Calculated properties

RuAl2 (space group Fddd) (under uniaxial strain of +2% in the [100] direction) was studied in DFT (r2SCAN) (remark: without LO-TO splitting), where its highest optical phonon frequency at Γ equals 468 1/cm.
Within DFT (PBE), CuPt-ordered InP0.5As0.5 (space group R3m) (remark: without LO-TO splitting) is found to have a highest optical phonon frequency at Γ of 290 1/cm.
In the lab, As2Te3 (C2/m) shows a highest zone-centre phonon of 200 cm⁻¹ (alpha, monoclinic, powder, 300 K, Raman spectroscopy). Within PBE+D3(BJ), arsenic telluride (As2Te3) (space group C2/m) (remark: without LO-TO splitting) is found to have a highest optical phonon frequency at Γ of 191 1/cm.
Within REBO (force field), a 2D sheet of molybdenum disulfide (MoS2) (uniaxially strained in-plane by -1.6%, normal to a shortest lattice vector) (remark: without LO-TO splitting) is found to have a highest optical phonon frequency at Γ of 504 1/cm.
Ni4SiGe3 (space group Cm) was studied in MACE-MPA-0 (machine-learned potential) (remark: without LO-TO splitting), where its highest optical phonon frequency at Γ equals 342 1/cm.
ordered In0.5Ga0.5Te (space group I222) ((001) biaxial strain, ε = -4.5%) was studied in PET-MAD-S 1.6 (machine-learned potential) (remark: without LO-TO splitting), where its highest optical phonon frequency at Γ equals 215 1/cm.
Measurements on unstrained Sb (R-3m) find a highest zone-centre phonon of 155.8 cm⁻¹ (single crystal, 7 K, femtosecond pump-probe reflectivity). rhombohedral antimony (space group R-3m) ((0001) biaxial strain, ε = +1.2%) was studied in DFT (PBE) (remark: without LO-TO splitting), where its highest optical phonon frequency at Γ equals 140 1/cm.
Mo3Nb3CN5 (space group P4mm) was studied in PET-OMat-S (machine-learned potential) (remark: without LO-TO splitting), where its highest optical phonon frequency at Γ equals 631 1/cm.
In the lab, unstrained TiO2 (anatase, I41/amd) shows a highest zone-centre phonon of 639 cm⁻¹ (powder, Raman). Within RPBE, anatase titanium dioxide (space group I41/amd) (-3% biaxial (110) strain at constant perpendicular cell length) (remark: without LO-TO splitting) is found to have a highest optical phonon frequency at Γ of 645 1/cm.
Within DFT (PBE), RuNbN2 (space group P4/mmm) (at p = 9 GPa) (remark: without LO-TO splitting) is found to have a highest optical phonon frequency at Γ of 488 1/cm.
Within DFT (PBEsol), CdBe5Se6 (space group P3m1) (remark: without LO-TO splitting) is found to have a highest optical phonon frequency at Γ of 563 1/cm.
CdCl2-type nickel chloride ((0001) biaxial strain, ε = -2%) was studied in PBE+D3(BJ) (remark: without LO-TO splitting), where its highest optical phonon frequency at Γ equals 265 1/cm.
In the lab, RbI (Fm-3m) shows a highest zone-centre phonon of 76 cm⁻¹ (film, far-infrared transmission). Within PET-MAD-S 1.6+D3(BJ) (machine-learned potential), B2 rubidium iodide ((001) biaxial strain, ε = -2%) (remark: without LO-TO splitting) is found to have a highest optical phonon frequency at Γ of 76 1/cm.
Within DFT (PBEsol), PbGeSeTe (space group P4/mmm) (remark: without LO-TO splitting) is found to have a highest optical phonon frequency at Γ of 113 1/cm.
ordered Ta0.5Nb0.5VO5 (space group Amm2) was studied in SevenNet-l3i5+D3(BJ) (machine-learned potential) (remark: without LO-TO splitting), where its highest optical phonon frequency at Γ equals 955 1/cm.
Within rigid-ion Morse (force field), SnGe2O6 (space group C222) (remark: without LO-TO splitting) is found to have a highest optical phonon frequency at Γ of 1036 1/cm.
Within GFN1-xTB (tight binding), CV2 (space group P-3m1) ((0001) biaxial strain, ε = +1.5%) (remark: without LO-TO splitting) is found to have a highest optical phonon frequency at Γ of 402 1/cm.
Within vdW-DF, a sheet of IrO2 (+2% biaxial strain in its plane) (remark: without LO-TO splitting) is found to have a highest optical phonon frequency at Γ of 477 1/cm.
Within PET-MAD-S 1.6 (machine-learned potential), a 2D sheet of FeTaSe4 (+1.2% uniaxial strain along the shortest lattice vector) (remark: without LO-TO splitting) is found to have a highest optical phonon frequency at Γ of 311 1/cm.
ordered In0.25Ga0.75Te0.25Se0.75 (space group P3m1) (under uniaxial strain of +2% in the [11-20] direction) was studied in PET-OMat-S+D3(BJ) (machine-learned potential) (remark: without LO-TO splitting), where its highest optical phonon frequency at Γ equals 284 1/cm.
CaF2-type cobalt disilicide was studied in PW91 (remark: without LO-TO splitting), where its highest optical phonon frequency at Γ equals 327 1/cm.
ordered In0.5Ga0.5P0.5As0.5 (space group R3m) was studied in DFT (PBE) (remark: without LO-TO splitting), where its highest optical phonon frequency at Γ equals 325 1/cm.
When HAlO2 (boehmite, orthorhombic, Cmc21) is measured, the highest zone-centre phonon is 3290 cm⁻¹ (powder, 300 K, FTIR). Within PBE+D3(BJ), HAlO2 (space group Pnnm) (remark: without LO-TO splitting) is found to have a highest optical phonon frequency at Γ of 1597 1/cm.
zirconium ditelluride (ZrTe2) (space group P-3m1) ((0001) biaxial strain, ε = +2%) was studied in optB88-vdW (remark: without LO-TO splitting), where its highest optical phonon frequency at Γ equals 201 1/cm.
L10 PtPd (space group P4/mmm) ((001) biaxial strain, ε = +0.75%) was studied in PET-OMat-S (machine-learned potential) (remark: without LO-TO splitting), where its highest optical phonon frequency at Γ equals 200 1/cm.
Rb3Cl2Br (space group P-3m1) was studied in PET-OMat-S (machine-learned potential) (remark: without LO-TO splitting), where its highest optical phonon frequency at Γ equals 106 1/cm.
As measured, SiC (3-layer polytype, F-43m) has a highest zone-centre phonon of 795 cm⁻¹ (Raman). 2H-silicon carbide (space group P63mc) was studied in DFT (PBE) (remark: without LO-TO splitting), where its highest optical phonon frequency at Γ equals 816 1/cm.
Sr2PNbTe6 (space group P-3m1) was studied in MACE-MPA-0 (machine-learned potential) (remark: without LO-TO splitting), where its highest optical phonon frequency at Γ equals 176 1/cm.
ordered PbHf0.5Zr0.5O3 (space group P4/mmm) was studied in DFT (PBEsol) (remark: without LO-TO splitting), where its highest optical phonon frequency at Γ equals 764 1/cm.
Within DFT (PBEsol), Ba2FeNbO6 (space group P4/mmm) (remark: not the ground state; without LO-TO splitting) is found to have a highest optical phonon frequency at Γ of 601 1/cm.
ordered Cd0.5Hg0.5Se0.5Te0.5 (space group P3m1) (under uniaxial strain of -1.5% in the [0001] direction) was studied in Stillinger-Weber (force field) (remark: without LO-TO splitting), where its highest optical phonon frequency at Γ equals 241 1/cm.
CdMg2As2 (space group P-3m1) was studied in MACE-MPA-0+D3(BJ) (machine-learned potential) (remark: without LO-TO splitting), where its highest optical phonon frequency at Γ equals 275 1/cm.